Simulation summary

Q: What does TPSS give for ScTlS2 (No. 194) (+2.4% biaxial (10-10) strain at constant perpendicular cell length)?
A: The calculated electronic band gap is 0.93 eV.
Measurements on unstrained ScTlS2 (P63/mmc) find a band gap of 1.51 eV (optical).

Task: estimate the LDA result for ScAlN2 (No. 156).
Answer: calculated electronic band gap 3.24 eV